{"compound": "Rb2MnCl5Br", "space_group": "I4mm", "method": "r2SCAN+rVV10", "mean atomic volume [Å³ per atom]": 26.5}
{"compound": "Ga₅N₂As₃", "space_group": "Imm2", "method": "r2SCAN meta-GGA", "mean atomic volume [Å³ per atom]": 17.5}
{"compound": "Al₃Cu", "space_group": "Pm3̄n", "method": "SOGGA11", "mean atomic volume [Å³ per atom]": 16.0}
{"compound": "La₄Te₂Se₂H₃F", "space_group": "Cm", "method": "PET-MAD-S 1.6 (machine-learned potential)", "mean atomic volume [Å³ per atom]": 22.0}
{"compound": "TiLaBN", "space_group": "P4/nmm", "method": "optPBE-vdW", "mean atomic volume [Å³ per atom]": 15.4}
{"compound": "CaBi2HfO6", "space_group": "R3", "system": "-2.4% biaxial strain in the (0001) plane", "method": "DFT (PBEsol)", "mean atomic volume [Å³ per atom]": 14.4}
{"compound": "wolframite-type MoNiO₄", "system": "-1% (010) biaxial strain", "method": "HSE06 hybrid DFT", "remark": "not the ground state", "mean atomic volume [Å³ per atom]": 10.5}
{"compound": "W3Fe5", "space_group": "P4/mmm", "method": "DFT (PBEsol)", "mean atomic volume [Å³ per atom]": 12.6}
{"compound": "SrP2O6", "space_group": "C2/m", "method": "r2SCAN+D3(BJ)-ATM", "mean atomic volume [Å³ per atom]": 11.0, "measured": "SrP2O6 (P21/c): volume = 13.76 Å³/atom (diffraction)"}
{"compound": "CoK₂F₂Br₂", "space_group": "C2/m", "system": "-1% (001) biaxial strain", "method": "HSE06 hybrid DFT", "mean atomic volume [Å³ per atom]": 23.1}
{"compound": "Mo2Cr3Fe", "space_group": "R-3m", "system": "at 8 GPa", "method": "PET-OMat-S (machine-learned potential)", "mean atomic volume [Å³ per atom]": 12.4}
{"compound": "CsKAg2O4", "space_group": "C2", "system": "-2% biaxial strain in the (001) plane", "method": "DFT (PBEsol)", "mean atomic volume [Å³ per atom]": 21.6}
{"compound": "GaHg₂CuTeS₃", "space_group": "P1", "method": "DFT (PBEsol)", "mean atomic volume [Å³ per atom]": 23.5}
{"compound": "B₅P₂AsBi₂", "space_group": "C2", "method": "PBE0", "mean atomic volume [Å³ per atom]": 14.9}
{"compound": "AsF₃", "space_group": "Pna2₁", "system": "under an applied pressure of 4.5 GPa", "method": "HSE06+D3(BJ)", "mean atomic volume [Å³ per atom]": 13.2}
{"compound": "Hf2GeN", "space_group": "P63/mmc", "system": "+1.2% biaxial strain in the (0001) plane", "method": "r2SCAN meta-GGA", "mean atomic volume [Å³ per atom]": 15.3}
{"compound": "GaTi₂C", "space_group": "R3m", "method": "rMS-RPBEl", "mean atomic volume [Å³ per atom]": 13.8}
{"compound": "Pd₄Ru₂Sc₃Zr₃", "space_group": "I4/mmm", "system": "+1.6% (110) biaxial strain", "method": "rVV10", "mean atomic volume [Å³ per atom]": 18.6}
{"compound": "Fe₂Sr₂OSe₂F₂", "space_group": "I4/mmm", "method": "DFT (PBEsol)", "mean atomic volume [Å³ per atom]": 16.6}
{"compound": "ordered Cd₀.₂₅Hg₀.₇₅S", "space_group": "P4̄3m", "method": "rSCAN", "mean atomic volume [Å³ per atom]": 25.9}
{"compound": "SnTe", "space_group": "Pnma", "method": "rVV10", "mean atomic volume [Å³ per atom]": 34.1, "measured": "SnTe (Fm-3m): volume = 31.55 Å³/atom (diffraction)"}
{"compound": "AgCa₂LiBr₆", "space_group": "R3", "method": "DFT (PBEsol)", "mean atomic volume [Å³ per atom]": 27.7}
{"compound": "Mg2Zn3Se4Te", "space_group": "Imm2", "system": "at 2 GPa", "method": "SevenNet-0 (machine-learned potential)", "mean atomic volume [Å³ per atom]": 25.2}
{"compound": "GeNb₂GaSb₂", "space_group": "P4̄m2", "method": "r2SCAN-L", "mean atomic volume [Å³ per atom]": 19.3}
{"compound": "Sc2AlN3", "space_group": "C2/m", "method": "PET-OMAD-S (machine-learned potential)", "mean atomic volume [Å³ per atom]": 10.3}
{"compound": "ordered LaTa₁.₅Nb₀.₅Ru₃", "space_group": "I4mm", "method": "BEEF-vdW", "mean atomic volume [Å³ per atom]": 18.3}
{"compound": "AlPd₂Mg₂", "space_group": "Immm", "method": "HSE06 hybrid DFT", "mean atomic volume [Å³ per atom]": 17.5}
{"compound": "LiNbO3-type ZnTiO3", "space_group": "R3c", "system": "+1.6% uniaxial strain along [1-100]", "method": "PET-MAD-S 1.6 (machine-learned potential)", "mean atomic volume [Å³ per atom]": 10.3}
{"compound": "rocksalt SrS", "space_group": "Fm3̄m", "system": "uniaxial strain ε = +1.6% along [111]", "method": "mBEEF", "mean atomic volume [Å³ per atom]": 28.3, "measured": "unstrained SrS (Fm-3m): volume = 27.26 Å³/atom (diffraction)"}
{"compound": "rhombohedral Al₄C₃", "system": "uniaxial strain ε = -1% along [11̄00]", "method": "DFT-LDA", "mean atomic volume [Å³ per atom]": 11.2, "measured": "unstrained Al4C3 (R-3m): volume = 11.42 Å³/atom (diffraction)"}
{"compound": "In₃Sc₆PN₂", "space_group": "C2/m", "method": "SOGGA11", "mean atomic volume [Å³ per atom]": 19.5}
{"compound": "Ni₃Mo₃AlTi₅", "space_group": "Cmm2", "method": "MACE-MPA-0 (machine-learned potential)", "mean atomic volume [Å³ per atom]": 14.6}